Computed values

Task: estimate the PBE result for rock-salt RbBr (space group Fm-3m).
Answer: sound velocity, longitudinal 2.53 km/s, shear-wave speed 1.41 km/s and Debye temperature θ$_{D}$ 130 K
In the lab, it shows a longitudinal speed of sound of 2.58 km/s (298 K), a transverse speed of sound of 1.37 km/s (B1, polycrystal) and a Debye temperature of 131 K (calorimetric, limit T to 0 K).

Task: estimate the revPBE+D3 result for PtS (space group P42/mmc).
Answer: enthalpy of formation -0.39 eV per atom
When it is measured, the formation enthalpy is -81.6 kJ/mol (cooperite).

Task: estimate the vdW-DF2 result for c-zirconium(IV) nitride.
Answer: calculated bandgap energy 1.06 eV
When Zr3N4 (I-43d) is measured, the band gap is 1.6 eV (cubic Th3P4 type, direct; spectroscopy combined with theory, soft X-ray spectroscopy).

Q: What does r2SCAN+D4 give for trippkeite (copper(II) metaarsenite)?
A: The net magnetization is 0.14 μB/atom.
Experimentally, it has a net moment of 0.15 μB/atom (at 1.85 K, by SQUID magnetometry, on randomly oriented crystals).

Q: What does revPBE+D3 give for 1T-platinum disulfide (remark: the same as without the splitting, since it is a metal in revPBE+D3)?
A: The maximum phonon frequency at Γ with the non-analytical term correction is 347 cm⁻¹.

Task: estimate the PBE0 result for double perovskite AlCa$_{2}$O$_{6}$Ta.
Answer: lattice parameter a 5.360 angstrom, length of lattice vector b 5.423 angstrom, c-axis lattice parameter 9.297 angstrom and beta 125.08 deg

Task: estimate the LAK result for rock-salt TmAs (space group Fm-3m).
Answer: volume 24.2 Å³ per atom
Experiment gives it a volume of 23.28 Å³/atom (diffraction).

Q: What does RPBE give for monoclinic B2S3 (space group P21/c) (remark: it relaxed far from the starting structure)?
A: The enthalpy of formation is -0.45 eV per atom.
Experimentally, it has a formation enthalpy of -60.3 kcal/mol (298.15 K, crystalline).